Calculated properties

* AlGeSe (space group P-3m1): r2SCAN+rVV10 calculated min. direct gap 1.19 eV
* tetragonal HgMn₃Te₄ (space group P4̄m2, no. 115): hybrid DFT (HSE06) calculated min. direct gap 2.18 eV, calculated band gap including spin-orbit coupling 2.01 eV
* rhombohedral MoBr₃ (space group R3̄c, no. 167): HSE06+D3 calculated min. direct gap 2.34 eV, ρ 5.56 g cm⁻³; vs expt.: MoBr3 (phase not stated): density = 4.89 g/cm³
* Ga3S4 (space group P3m1), no spin: r2SCAN+rVV10 calculated min. direct gap 2.01 eV
* tetragonal MgB₂O₄ (space group I422, no. 97): hybrid DFT (HSE06) calculated min. direct gap 7.78 eV
* monoclinic PtGa₂SiS₆ (space group P2₁/c, no. 14): HSE06+D3 calculated min. direct gap 2.48 eV, ρ 4.68 g cm⁻³
* rhombohedral Ca₄RuO₆ (space group R3̄c, no. 167): DFT (r2SCAN) calculated min. direct gap 0.54 eV, calculated band gap including spin-orbit coupling 0.45 eV
* orthorhombic Ca₃RuO₅ (space group P2₁2₁2₁, no. 19): DFT (r2SCAN) calculated min. direct gap 0.42 eV
* TbZrVO6 (space group C2): DFT (r2SCAN) (remark: 4f levels left out) calculated min. direct gap 2.91 eV
* LiNO3 (space group P4332): hybrid DFT (HSE06) calculated min. direct gap 5.92 eV
* CuSc2O4 (space group P21/m): DFT (r2SCAN) calculated min. direct gap 1.12 eV
* monoclinic HgAs₂S₄ (space group P2₁/c, no. 14): hybrid DFT (HSE06) calculated min. direct gap 2.94 eV, calculated band gap including spin-orbit coupling 2.84 eV
* monoclinic BaTiS₃ (space group Cc, no. 9): r2SCANh calculated min. direct gap 1.23 eV, calculated band gap including spin-orbit coupling 1.23 eV, formation energy ΔE_cp relative to the most competing phases -14 meV/atom; vs expt.: BaTiS3 (hexagonal room-temperature phase, P63cm): band gap = 0.3 eV (300 K, scanning tunnelling spectroscopy); BaTiS3 (quasi-1D hexagonal, P63cm): band gap = 0.35 eV (polarised infrared transmission)
* orthorhombic Zn₄Te₃Se (space group Pmn2₁, no. 31): hybrid DFT (HSE06) calculated min. direct gap 2.21 eV, calculated band gap including spin-orbit coupling 1.95 eV
* monoclinic Bi₂Se₃ (space group C2/m, no. 12): r2SCAN+D4 calculated min. direct gap 1.38 eV; vs expt.: Bi2Se3 (tetradymite, R-3m): band gap = 0.27 eV (298 K)
* GaMoO4 (space group I41/a): hybrid DFT (HSE06) calculated min. direct gap 2.20 eV